Simulation summary

Q: What does DFT (LDA) give for Ga2NiIr2CrTi2 [P-4m2]?
A: The C13 is 208.7 GPa, the C33 is 279.6 GPa, the C44 is 123.3 GPa, the largest local spin magnetic moment μ_spin is 1.098 Bohr magnetons, the E_MAE (easy axis > 0) is -0.061 meV atom⁻¹ and the magnetocrystalline anisotropy energy per unit volume (positive values favor an easy axis) is -0.748 MJ/m³.

Q: What does DFT (PBEsol) give for Co6TaZrSc4 [I4/mmm]?
A: The C13 is 87.22 GPa, the C33 is 210.8 GPa, the C44 is 55.73 GPa, the largest local spin magnetic moment μ_spin is 0.606 Bohr magnetons, the Poisson's ratio (Voigt–Reuss–Hill average) is 0.309 and the polycrystalline longitudinal sound velocity is 5.329 km s⁻¹.

Task: estimate the hybrid DFT (HSE06) result for Hf2MoPt [P4/mmm].
Answer: C13 111.5 GPa, C33 304.9 GPa, C44 49.90 GPa, Poisson's ratio (Voigt–Reuss–Hill average) 0.343, polycrystalline longitudinal sound velocity 4.223 km s⁻¹ and isotropic aggregate VS 2.064 km s⁻¹

Q: What does rev-vdW-DF2 give for YOBr (yttrium oxide bromide) [R-3m]?
A: The C13 is 13.33 GPa, the C33 is 41.00 GPa, the C44 is 7.55 GPa and the Poisson's ratio (Voigt–Reuss–Hill average) is 0.291.

Q: What does DFT (r2SCAN) give for ZnCu2Sc [P4/mmm]?
A: The C13 is 97.62 GPa, the C33 is 147.2 GPa, the C44 is 61.62 GPa, the Poisson's ratio (Voigt–Reuss–Hill average) is 0.327, the polycrystalline longitudinal sound velocity is 4.967 km s⁻¹ and the isotropic aggregate VS is 2.518 km s⁻¹.

Task: estimate the DFT (PBEsol) result for VCu3SSe3 [R3m].
Answer: C13 29.47 GPa, C33 68.65 GPa, C44 28.73 GPa, Poisson's ratio (Voigt–Reuss–Hill average) 0.259, polycrystalline longitudinal sound velocity 3.844 km s⁻¹ and isotropic aggregate VS 2.193 km s⁻¹

Q: What does DFT (r2SCAN) give for USbTe [P4/nmm]?
A: The C13 is 31.97 GPa, the C33 is 108.0 GPa, the C44 is 37.24 GPa, the largest local spin magnetic moment μ_spin is 2.642 Bohr magnetons and the Poisson's ratio (Voigt–Reuss–Hill average) is 0.233.
In experiments on it, the ordered moment is 1.93 μB (tetragonal P4/nmm, single crystal, for U, magnetization).

Task: estimate the DFT (r2SCAN) result for Hf2O [P-3m1].
Answer: C13 124.0 GPa, C33 326.8 GPa, C44 124.0 GPa, Poisson's ratio (Voigt–Reuss–Hill average) 0.253, polycrystalline longitudinal sound velocity 5.030 km s⁻¹ and isotropic aggregate VS 2.893 km s⁻¹

Task: estimate the HSE12s result for HfAg2MgSe4 [I-4].
Answer: C13 41.12 GPa, C33 56.36 GPa, C44 15.01 GPa, Poisson's ratio (Voigt–Reuss–Hill average) 0.383, polycrystalline longitudinal sound velocity 3.341 km s⁻¹ and isotropic aggregate VS 1.455 km s⁻¹

Q: What does DFT (PBEsol) give for Al2MgGeO6 [R-3]?
A: The C13 is 44.43 GPa, the C33 is 186.3 GPa, the C44 is 47.39 GPa, the median optical transition energy E_med is 11.61 eV, the Poisson's ratio (Voigt–Reuss–Hill average) is 0.244 and the polycrystalline longitudinal sound velocity is 7.959 km s⁻¹.

Q: What does DFT (r2SCAN) give for AlAuAg2 [P4/mmm]?
A: The C13 is 104.8 GPa, the C33 is 131.3 GPa, the C44 is 38.82 GPa, the Poisson's ratio (Voigt–Reuss–Hill average) is 0.380, the polycrystalline longitudinal sound velocity is 3.817 km s⁻¹ and the isotropic aggregate VS is 1.679 km s⁻¹.

Task: estimate the GFN1-xTB (tight binding) result for B5AlN4As2 [R3].
Answer: C13 69.44 GPa, C33 217.2 GPa, C44 70.53 GPa, Poisson's ratio (Voigt–Reuss–Hill average) 0.231, polycrystalline longitudinal sound velocity 8.724 km s⁻¹ and isotropic aggregate VS 5.163 km s⁻¹

Q: What does DFT (PBEsol) give for SrSi4O9 [P-6c2]?
A: The C13 is 96.34 GPa, the C33 is 311.8 GPa, the C44 is 66.02 GPa, the Poisson's ratio (Voigt–Reuss–Hill average) is 0.277, the polycrystalline longitudinal sound velocity is 8.309 km s⁻¹ and the isotropic aggregate VS is 4.617 km s⁻¹.

Task: estimate the DFT (PBEsol) result for GaAuGeSe4 [I-4].
Answer: C13 31.90 GPa, C33 61.01 GPa, C44 28.15 GPa, Poisson's ratio (Voigt–Reuss–Hill average) 0.271, polycrystalline longitudinal sound velocity 3.248 km s⁻¹ and isotropic aggregate VS 1.820 km s⁻¹

Q: What does DFT (PBEsol) give for kotulskite (palladium monotelluride)?
A: The C13 is 85.96 GPa, the C33 is 173.7 GPa, the C44 is 21.53 GPa, the Poisson's ratio (Voigt–Reuss–Hill average) is 0.405, the polycrystalline longitudinal sound velocity is 4.011 km s⁻¹ and the isotropic aggregate VS is 1.605 km s⁻¹.

Q: What does DFT (r2SCAN) give for MgB2S4 [I4/m]?
A: The C13 is 10.11 GPa, the C33 is 188.9 GPa, the C44 is 19.76 GPa, the Poisson's ratio (Voigt–Reuss–Hill average) is 0.210, the polycrystalline longitudinal sound velocity is 5.896 km s⁻¹ and the isotropic aggregate VS is 3.573 km s⁻¹.

Q: What does DFT (r2SCAN) give for Pd2Co7 [P-62m]?
A: The C13 is 124.5 GPa, the C33 is 376.3 GPa, the C44 is 3.24 GPa, the largest local spin magnetic moment μ_spin is 2.037 Bohr magnetons, the Poisson's ratio (Voigt–Reuss–Hill average) is 0.446 and the polycrystalline longitudinal sound velocity is 4.924 km s⁻¹.

Q: What does DFT (PBEsol) give for Ag2Rh5Mn [I4/mmm] (remark: not the ground state)?
A: The C13 is 157.6 GPa, the C33 is 277.1 GPa, the C44 is 112.6 GPa, the largest local spin magnetic moment μ_spin is 2.587 Bohr magnetons, the Poisson's ratio (Voigt–Reuss–Hill average) is 0.298 and the polycrystalline longitudinal sound velocity is 5.388 km s⁻¹.

Q: What does DFT (r2SCAN) give for Hg2Zn5Te7 [I-4m2]?
A: The C13 is 38.06 GPa, the C33 is 65.38 GPa, the C44 is 27.55 GPa, the Poisson's ratio (Voigt–Reuss–Hill average) is 0.306, the polycrystalline longitudinal sound velocity is 3.436 km s⁻¹ and the isotropic aggregate VS is 1.816 km s⁻¹.

Task: estimate the HISS result for AgK5O2Se [P4/mmm].
Answer: C13 17.17 GPa, C33 60.19 GPa, C44 8.16 GPa, Poisson's ratio (Voigt–Reuss–Hill average) 0.304, polycrystalline longitudinal sound velocity 3.986 km s⁻¹ and isotropic aggregate VS 2.116 km s⁻¹

Task: estimate the DFT (r2SCAN) result for PtRh6Cr [P4/mmm].
Answer: C13 173.4 GPa, C33 393.7 GPa, C44 175.1 GPa, largest local spin magnetic moment μ_spin 2.690 Bohr magnetons, Poisson's ratio (Voigt–Reuss–Hill average) 0.255 and polycrystalline longitudinal sound velocity 5.853 km s⁻¹

Task: estimate the DFT (r2SCAN) result for Al3Co2Nb3 [P-62m].
Answer: C13 114.1 GPa, C33 255.6 GPa, C44 104.4 GPa, largest local spin magnetic moment μ_spin 1.102 Bohr magnetons, Poisson's ratio (Voigt–Reuss–Hill average) 0.268 and polycrystalline longitudinal sound velocity 6.630 km s⁻¹

Task: estimate the DFT (LDA) result for PdRbCsSi2 [P3m1].
Answer: C13 3.61 GPa, C33 175.8 GPa, C44 1.62 GPa and Poisson's ratio (Voigt–Reuss–Hill average) 0.326

Task: estimate the DFT (r2SCAN) result for Ga2Al2As3Sb [P3m1].
Answer: C13 28.85 GPa, C33 150.7 GPa, C44 33.58 GPa, Poisson's ratio (Voigt–Reuss–Hill average) 0.246, HV (empirical estimate) 6.273 GPa and polycrystalline longitudinal sound velocity 5.169 km s⁻¹